Within DFT-PBE, Co4N (P-43m) is found to have a calculated electronic band gap of 0.0 eV.
Within DFT-PBEsol, Ge3SiO8 (R-3) ((10-10) plane strained biaxially by -2%) is found to have a calculated electronic band gap of 2.1 eV.
HfGeO4 (R-3m) (in the HfTiO4 lattice) was studied in DFT-HSE06, where its calculated electronic band gap equals 2.9 eV.
In the lab, unstrained Sn3N4 (γ, spinel, Fd-3m) shows a band gap of 1.55 eV. Within PBE0@PBE, beta-Sn3N4 (-4.5% strain along [0001], no Poisson relaxation) is found to have a calculated electronic band gap of 2.2 eV.
In5N2Sb2As (C2) was studied in DFT-r2SCAN, where its calculated electronic band gap equals 0.0 eV.
Sn2HfBaO7 (Imma) was studied in DFT-HSE06, where its calculated electronic band gap equals 3.8 eV.
Experimentally, unstrained AlSb (F-43m) has a band gap of 1.6 eV (300 K). AlSb (F-43m) (+1% strain along [111], no Poisson relaxation) was studied in GW (G0W0@PBE) (remark: doubtful: the k-points may have missed a band edge, or a crossing of bands), where its calculated electronic band gap equals 1.7 eV.
Within DFT-PBEsol, ZnHgSeTe (P2) ((001) plane strained biaxially by +3%) is found to have a calculated electronic band gap of 0.0 eV.
Experiment gives unstrained MnCuSb (F-43m) a band gap of 0 eV (a metal, no gap). MnCuSb (I-4m2) (ε_[100] = -1.5%, uniaxial) was studied in DFT-PBEsol, where its calculated electronic band gap equals 0.0 eV.
Bi3SbTe6 (R3m) (-1% biaxial strain in the (0001) plane) was studied in DFT (LDA), where its calculated electronic band gap equals 0.3 eV.
When unstrained CuAl (C2/m) is measured, the band gap is 0 eV (metallic, no gap). CuAl (P-6m2) (ε_[1-100] = +2%, uniaxial) was studied in DFT (LDA), where its calculated electronic band gap equals 0.0 eV.
In the lab, AlN (P63mc) shows a band gap of 6.28 eV (hexagonal, 0 K). wurtzite AlN (P6_3mc) was studied in GW (G0W0@PBE), where its calculated electronic band gap equals 5.5 eV.